Calculated properties

CsSSeTi [Pmm2]
functional: optB88-vdW
net magnetization: 0.25 μB per atom

CoNiPt2 [Cm]
functional: LDA (VWN)
net magnetization: 0.77 μB per atom

CsFe2Se3 [Cmcm]
functional: AM05
remark: not the ground state
net magnetization: 0.97 μB per atom

AgCoCu3 [I4mm], (001) biaxial strain, ε = +1.6%
functional: PBEsol
net magnetization: 0.31 μB per atom

kagome FeGe, moments aligned ferromagnetically
functional: WC
net magnetization: 0.67 μB per atom
lab value: FeGe (P213): net moment = 0.5 μB/atom (on a bulk sample)

Cd2CrNiPt2 [R3m]
functional: PBE
remark: not the ground state
net magnetization: 0.71 μB per atom

MoNi2O6 [P42/mnm]
functional: r2SCAN
net magnetization: 0.22 μB per atom

Eu3Ga [Fm-3m]
functional: PBEsol
net magnetization: 5.49 μB per atom

MoO2 [Fm-3m]
functional: LAK
net magnetization: 0.67 μB per atom

FeSbAsS [P4/nmm]
functional: PBEsol
net magnetization: 0.51 μB per atom

CsFeNa2O3 [Pmmn]
functional: PBE+U
net magnetization: 0.00 μB per atom

Fe2SnSi [P-6m2]
functional: PBE
net magnetization: 0.61 μB per atom

Mn3S4 [Fd-3m]
functional: PBE
remark: not the ground state
net magnetization: 1.72 μB per atom

NiCu [Pm-3m]
functional: PBE
net magnetization: 0.08 μB per atom

Fe [I4/mmm], +0.8% biaxial strain in the (001) plane
functional: LDA
net magnetization: 0.00 μB per atom
lab value: Fe (bct, I4/mmm): saturation moment per atom = 2.2 μB (40 K, 0.8 nm film on MgO(001), Au capped, polarised neutron reflection)

L10 FeNi, uniaxial strain ∥ [001]: +1.6%
functional: PBE
net magnetization: 1.62 μB per atom
lab value: unstrained Fe0.5Ni0.5 (alloy, Fm-3m): saturation moment per atom = 1.69 μB (experimental value quoted from Swartzendruber et al.)

F4Ni3O2 [Pmn21]
functional: PBE
remark: not the ground state
net magnetization: 0.45 μB per atom

K3MgCo2F9 [P4/mmm]
functional: r2SCAN
net magnetization: 0.00 μB per atom

FeNb [Cmmm]
functional: PW91
remark: not the ground state
net magnetization: 0.75 μB per atom

CoRh [P4/mmm], at 6 GPa
functional: PBEsol
net magnetization: 0.90 μB per atom

Pb4AlV3O13 [R3m]
functional: PBE+U
net magnetization: 0.00 μB per atom

MnCoTe2S2 [Pm], +1.2% biaxial strain in the (001) plane
functional: PBE
remark: doubtful
net magnetization: 0.29 μB per atom

AsPRb2V [Immm]
functional: PBEsol
net magnetization: 0.41 μB per atom

S6Sn2V [P-3m1], at 3 GPa
functional: LDA
net magnetization: 0.12 μB per atom